Calculated properties

[PET-OMAD-S (machine-learned potential)] CdMg3S3Te in P3m1: B_0 = 50 GPa
[GFN1-xTB (tight binding)] B3AlP4 in P-4m2: B_0 = 127 GPa
[LDA] TlBiS2 in P63/mmc: B_0 = 52 GPa [experimental value: TlBiS2 (R-3m): bulk modulus 37.65 GPa (powder, equation of state under pressure)]
[LDA] HgZnSeTe in R3m: B_0 = 56 GPa
[PET-OMAD-S (machine-learned potential)] Si6 Ti1 V2 in C222: B_0 = 161 GPa
[PET-OMat-S (machine-learned potential)] Co1 Ni1 Ru6 Si4 in Pm: B_0 = 233 GPa
[GFN1-xTB (tight binding)] In1 N1 in P6_3/mmc: B_0 = 105 GPa [experimental value: In1 N1 (P63mc): bulk modulus 125.5 GPa (powder, x-ray diffraction in a diamond-anvil cell)]
[PET-MAD-S 1.6 (machine-learned potential)] Ag1 Cu1 In1 Sn1 in Pm: B_0 = 65 GPa